First-principles data

According to PET-OMAD-S (machine-learned potential), Cd3HgSe4 (space group P3m1) has a volume of 28 Å³ per atom.

According to AM05, GaAlO2 (space group R-3m) (ε_[1-100] = +2.4%, uniaxial) has a volume of 11 Å³ per atom.

According to PBEsol+D3(BJ), Ca2ZnO2I2 (space group C2/m) (remark: doubtful: it relaxed to a cell whose proportions differ from the given one's by over 8%) has a volume of 21 Å³ per atom.

According to PET-MAD-S 1.6 (machine-learned potential), RhPt2Zn (space group P4/mmm) has a volume of 14 Å³ per atom.

According to DFT-HSE06, Ru5Ni (space group P4/mmm) has a volume of 13 Å³ per atom.

According to DFT-PBEsol, Mn3PdC (space group Pm-3m) (remark: not the ground state) has a volume of 12 Å³ per atom.

According to TPSSh, hexagonal Na3P has a volume of 24 Å³ per atom. When it is measured, the volume is 23.32 Å³/atom (165 K, diffraction).

At the PET-MAD-S 1.6 (machine-learned potential) level, BaPbF6 (space group R-3m) shows a volume of 16 Å³ per atom. Experiment gives it a volume of 15.08 Å³/atom (diffraction).

According to DFT-PBEsol, ScAgCuAl (space group F-43m) has a volume of 16 Å³ per atom.

At the r2SCAN+D3(BJ)+SOC level, WVRu6 (space group P-6m2) shows a volume of 14 Å³ per atom.

According to DFT-r2SCAN, KNaTiF6 (space group P312) (+2% biaxial strain in the (10-10) plane) has a volume of 17 Å³ per atom.

At the DFT-r2SCAN level, chalcopyrite ZnSiP2 shows a volume of 19 Å³ per atom.

At the vdW-DF level, MgGeN2 (space group I-42d) shows a volume of 13 Å³ per atom.

At the PET-OMat-S (machine-learned potential) level, LiPdH (space group P4/mmm) shows a volume of 10 Å³ per atom.

According to SevenNet-0 (machine-learned potential), Zr2Ti3Al (space group R-3m) has a volume of 19 Å³ per atom.

According to PET-OMAD-S (machine-learned potential), Ta2Nb4Mo3W3 (space group I4/mmm) has a volume of 16 Å³ per atom.

According to DFT-r2SCAN, MgHg3S2Te2 (space group R3m) (+1% biaxial strain in the (0001) plane) has a volume of 31 Å³ per atom.

According to r2SCAN+D4, HgMg2S3 (space group Cm) has a volume of 24 Å³ per atom.

According to DFT-r2SCAN, K4SeS3 (space group P3m1) has a volume of 31 Å³ per atom.

According to DFT-r2SCAN, BeMg3SeTeS2 (space group Cm) has a volume of 24 Å³ per atom.

At the MACE-MPA-0 (machine-learned potential) level, scheelite-type CaMoO4 ((001) in-plane biaxial strain of +1%) shows a volume of 14 Å³ per atom. When unstrained CaMoO4 (I41/a) is measured, the volume is 12.99 Å³/atom (298 K, diffraction).

At the optB88-vdW level, SiP (space group P-3m1) ((0001) in-plane biaxial strain of +1%) shows a volume of 21 Å³ per atom. In the lab, unstrained SiP (Cmc21) shows a volume of 20.64 Å³/atom (293 K, diffraction).

According to DFT-PBEsol, Hg2Ge2P3As (space group C2) has a volume of 23 Å³ per atom.

At the r2SCAN+D3(BJ)-ATM level, Li3Au (space group Fm-3m) shows a volume of 15 Å³ per atom. As measured, Li3Au (Fm-3m) has a volume of 15.64 Å³/atom (diffraction).